Benchmark for C6H16MgO8 (P21/c)

### Volume
| source | value | notes |
|---|---|---|
| r2SCAN+rVV10 | 8.37 Å³/atom | calculated |
| lab | 8.87 Å³/atom | 293 K, diffraction |